Calculated properties

Crystal  Space group  Case  Method  Remark  Result  measured
LiAgAu2Br8  P-1  -  DFT (LDA)  doubtful: the gap is so narrow that the bands may be inverted  electron band mass 0.95 m₀  -
CuIn2GeO6  P-6m2  biaxial ε∥ = -1.2%, (0001) plane  DFT-PBEsol  -  magnetization M 0.11 μB/atom  -
mitrofanovite Pt3Te4  -  -  r2SCAN+rVV10  -  D(E) averaged from about 0.2 eV below to about 0.2 eV above EF 0.314 states/eV per atom  -
SrPrMn2O6  Pmn21  -  PBE+U  -  cell parameter a 7.768 Å; b-axis length 5.538 Å; lattice constant c 5.545 Å  -
Sn2ZrPtS4Se4  -  ultrathin sheet, +1.5% in-plane uniaxial strain perpendicular to the shortest lattice vector  PBE0@PBE  -  computed Eg 1.69 eV  -
SiCO4  Cmmm  -  PBE+D3(BJ)  -  cell parameter a 6.061 Å; b-axis length 6.364 Å; lattice constant c 2.405 Å; density ρ 3.726 g/cc; avg. NN distance rNN 1.621 Å; shortest Si nearest-neighbour distance 1.668 Å  -
PdCuSn2  Pnnm  -  RPBE  -  D(E) averaged from about 0.2 eV below to about 0.2 eV above EF 0.385 states/eV per atom  -
Mn2SbPb  P-6m2  biaxial ε∥ = +1%, (0001) plane  MS2  -  computed Eg 0.00 eV  -
Mg6CdZnO8  P4/mmm  ε_biax = +1.5% in the (001) plane, all other strains zero  DFT-PBE  -  avg. NN distance rNN 2.130 Å; shortest O nearest-neighbour distance 2.024 Å; longest center-to-vertex distance in the O coordination polyhedron 2.316 Å  -
Co3NiSi8  Pmmm  -  LAK  -  D(E) averaged from about 0.4 eV below to about 0.4 eV above EF 0.246 states/eV per atom  -
NbWMoSi6  Fmm2  -  MACE-MPA-0 (machine-learned potential)  without LO-TO splitting  highest Γ-point phonon frequency 409 1/cm  -
1T-PtSe2  -  -  rev-vdW-DF2  without LO-TO splitting  highest Γ-point phonon frequency 221 1/cm  -
B3PAs2  Imm2  ε_biax = +2.4% in the (100) plane, all other strains zero  DFT (r2SCAN)  without LO-TO splitting  highest Γ-point phonon frequency 725 1/cm  -
MgZnO2  Cm  -  DFT-PBEsol  -  electron band mass 0.26 m₀  -
Ge2SiC  P3m1  at 1 GPa  r2SCAN+rVV10  -  D(E) averaged from about 0.2 eV below to about 0.2 eV above EF 0.372 states/eV per atom; avg. Fermi velocity vF 6.938 10⁵ m/s  -
Ta3WN4  Imm2  biaxial ε∥ = +1%, (010) plane  DFT-PBEsol  -  D(E) averaged from about 0.2 eV below to about 0.2 eV above EF 0.287 states/eV per atom; strain energy 4.879 meV per atom; mean in-plane normal stress in the tension-positive convention 7.473 GPa  -
VWO5  Pmm2  biaxial ε∥ = +3%, (001) plane  DFT-PBE  -  magnetization M 0.09 μB/atom  -
Li2PdGa  F-43m  -  rSCAN  -  atomic volume 13.8 Å³ per atom  -
wurtzstannite Cu2ZnSnS4  -  -  PET-OMat-S (machine-learned potential)  -  heat of formation -0.46 eV/atom  Cu2ZnSnS4 (I-4): formation enthalpy -467.6 kJ/mol
GeSiO4  P-421m  -  DFT-PBEsol  -  computed Eg^dir 2.964 eV  -
Sb2GeO5  Cmc21  +1.5% shear strain between [100] and [001]  HSE06@PBE  -  computed Eg 3.38 eV  -
L12 MgAg3  -  -  SevenNet-0 (machine-learned potential)  -  heat of formation -0.16 eV/atom  -
ScSb3SeTe5  Cm  -  DFT (LDA)  -  atomic volume 29.2 Å³ per atom  -
Ta5TiC6  C2/m  +1.5% biaxial strain in the (001) plane  DFT-PBEsol  -  atomic volume 11.0 Å³ per atom  -
ZrTiBr3Cl3  P31m  biaxial ε∥ = -0.5%, (0001) plane  PBE+D3(BJ)  -  strain perpendicular to the (0001) plane 0.071 %  -
NaLiTaNbO6  R3  -  PW91  doubtful: it includes the strain energy of another functional's geometry  heat of formation -2.68 eV/atom  -
Zn2SnSiO6  R3  biaxial ε∥ = +1.6%, (0001) plane  DFT-PBEsol  -  strain perpendicular to the (0001) plane -1.091 %  -
fcc Fe  Fm-3m  -  PET-OMat-S (machine-learned potential)  not the ground state  B0 106 GPa  bulk modulus 127 GPa (fcc, zero-pressure value from linear pressure fit, synchrotron X-ray diffraction)
TiO2  P42/nmc  -  r2SCAN+SOC  -  atomic volume 9.8 Å³ per atom  TiO2 (P42/mnm): volume 10.38 Å³/atom (diffraction)
AlNbO4  Imm2  -  DFT (LDA)  doubtful  electron band mass 1.54 m₀  -
Pb2Si3C5  Cm  -  DFT-PBE  -  average Pb-site bond length (4 nearest neighbors) 2.257 Å  -
WN  P-6m2  cell parameters taken from WC  rSCAN  -  D(E) averaged from about 0.2 eV below to about 0.2 eV above EF 0.503 states/eV per atom; avg. Fermi velocity vF 7.019 10⁵ m/s  -